Calculated properties

ordered Hf₂.₅Zr₁.₅PtCu (Cm), P = 6 GPa
functional: DFT (r2SCAN)
longest distance from Cu to its first shell of neighbours: 3.220 Å
change in volume: -3.917 %

TaSnTeS2Se (Cm)
functional: rVV10
formation energy: -0.55 eV/atom

Al₂Ba₂O₅ (P4/mmm)
functional: DFT (r2SCAN)
formation energy: -3.08 eV/atom

C6H10F6N2Si (P2/c), at 2 GPa
functional: HSE06+D3
calculated smallest direct gap: 5.388 eV

AlGaBAs₂P (P1), P1 ordering, 56% unlike pairs
functional: DFT (PBEsol)
remark: doubtful: it relaxed to a cell whose proportions differ from the given one's by over 8%
electron effective mass: 0.45 m_e

Zn₄Hg₂SeTe₅ (P3m1)
functional: DFT (r2SCAN)
bulk modulus: 47 GPa

vacancy-ordered double perovskite PtRb₂Cl₆, +1% biaxial (001) strain at constant perpendicular cell length
functional: DD-RSH-CAM
calculated smallest direct gap: 5.030 eV

MnTe (F-43m), -0.75% biaxial strain in the (111) plane
functional: DFT (r2SCAN)
magnetic moment: 2.50 μB/atom

stannite-type SnZnAg₂S₄
functional: vdW-DF2
volume: 25.6 Å³/atom

Ga4Se3S (Cm), +1.5% shear strain between [010] and [100]
functional: r²SCAN+D3(BJ)
remark: doubtful
electron effective mass: 0.39 m_e

C4N5S3 (P-1), at 3 GPa
functional: r²SCAN+rVV10
volume: 11.9 Å³/atom
lab value: C4N5S3 (P-1) at ambient pressure: volume = 14.26 Å³/atom (293 K, diffraction)

Hf2Pt2S3Se5 (P3m1), -1% uniaxial strain along [1-100]
functional: HSE06+D3
calculated band gap: 0.80 eV